DFT results

HSE06 hybrid DFT predicts that the (010) surface of FeGeOS (P212121) (7.2 Å film) has a maximum site-projected spin moment of 3.290 μ_B.
HSEsol predicts that the (001) surface of MoGe2O6 (C2/c) (10.6 Å film) has a maximum site-projected spin moment of 0.525 μ_B.
rVV10 predicts that FeWO4Cl (P4/nmm) (remark: not the ground state) has a maximum site-projected spin moment of 3.807 μ_B.
r2SCAN+D3(BJ)-ATM predicts that selenium-site arsenic in ordered CaSe0.5Te0.5 (P4/mmm) (25% As) (remark: doubtful: differences from other cells or methods may come from unequal k-meshes, smearings or other settings) has a maximum site-projected spin moment of 0.513 μ_B.
DFT (PBEsol) predicts that Na6CoSe4 (sodium cobalt selenide) (P63mc) has a maximum site-projected spin moment of 2.165 μ_B.
r2SCAN+rVV10 gives BaOsCoO6 (P312) a maximum site-projected spin moment of 0.533 μ_B.
HSE06 hybrid DFT predicts that Sm2O2S (P-3m1) has a maximum site-projected spin moment of 4.886 μ_B.
HSE06 hybrid DFT predicts that vanadium-site niobium in V2CdCl6 (vanadium cadmium chloride) (C2/m) (1 in 6) (remark: not the ground state) has a maximum site-projected spin moment of 2.642 μ_B.
r2SCAN+rVV10 predicts that HCoOCl (P63mc) has a maximum site-projected spin moment of 2.643 μ_B.
DFT-LDA gives CdCr2S4 (cadmium chromium sulfide) (I41/amd) a maximum site-projected spin moment of 3.252 μ_B. In experiments on CdCr2S4 (normal cubic spinel, Fd-3m), the ordered moment is 3 μB (single crystal, for Cr, 2 K, SQUID magnetometry).
r2SCAN meta-GGA gives a (010) thin film of Ba3Cu2O5 (barium copper oxide) (about 8 Å thick (on the ordered crystal's own axes), with Pb for the outermost Ba) a maximum site-projected spin moment of 0.265 μ_B.
GAM predicts that Cs2UBr6 (Fm-3m) has a maximum site-projected spin moment of 2.236 μ_B.